DFT results

r2SCAN meta-GGA gives LiMnAs (space group P4/nmm) a volume of 18.1 Å³ per atom. Experimentally, it has a volume of 18.72 Å³/atom (diffraction).